DFT results

r2SCAN gives KAg3Mn(CN)6 [P312] a bulk modulus of 27 GPa.
r2SCAN gives Sc2Hf3N4 [P-3m1] a bulk modulus of 213 GPa.
r2SCAN gives Cu2ZnSnS4 [I-42m] a bulk modulus of 77 GPa. In experiments on Cu2ZnSnS4 (ordered kesterite, I-4), the bulk modulus is 74 GPa (300 K, high-pressure powder XRD).
r2SCAN gives tetragonal ZrSiPo [P4/nmm] a bulk modulus of 39 GPa.
r2SCAN gives tetragonal ScRuAl [P4/nmm] a bulk modulus of 115 GPa.
r²SCAN+rVV10 predicts that Zn8Se7S [F-43m] has a bulk modulus of 69 GPa.
r²SCAN+rVV10 gives NiAs-type NbS [P63/mmc] a bulk modulus of 192 GPa.
r2SCAN predicts that hexagonal LaRhSn [P-62m] has a bulk modulus of 100 GPa.
r²SCAN+U predicts that orthorhombic MgFeCrO4 [Imma] has a bulk modulus of 180 GPa.
r2SCAN gives orthorhombic Ga2Sn2S5 [Pna21] a bulk modulus of 27 GPa.
r2SCAN gives Ba2NiScAsO3 [P4/nmm] a bulk modulus of 90 GPa.
r²SCAN+U predicts that ZnCo15(CO3)16 [R-3] has a bulk modulus of 134 GPa.
r2SCAN predicts that rhombohedral Mn3Fe2 [R-3m] has a bulk modulus of 100 GPa.
r2SCAN predicts that tetragonal Cu4Sn [I4/m] has a bulk modulus of 133 GPa.
r2SCAN predicts that monoclinic SmZrF7 [P21] has a bulk modulus of 51 GPa.
PBEsol predicts that Chevrel-phase Mo3Se4 has a bulk modulus of 53 GPa.
r2SCAN predicts that Fe4Ni5Zn [Pmmm] has a bulk modulus of 188 GPa.
r2SCAN gives orthorhombic Sc4Sb3Se [Cmmm] a bulk modulus of 73 GPa.
r2SCAN gives Sc3AlSi2 [Immm] a bulk modulus of 97 GPa.
r²SCAN+rVV10 predicts that monoclinic Ag5Ga2 [C2/c] has a bulk modulus of 104 GPa.
r²SCAN+rVV10 gives monoclinic K2Ge2O5 [C2/c] a bulk modulus of 28 GPa.
r2SCAN gives rocksalt HfN [Fm-3m] a bulk modulus of 284 GPa. When it is measured, the bulk modulus is 260 GPa.
r2SCAN predicts that Lu3Pt4 [R-3] has a bulk modulus of 135 GPa.
r²SCAN+rVV10 gives orthorhombic CuCd3AlTe5 [C2221] a bulk modulus of 48 GPa.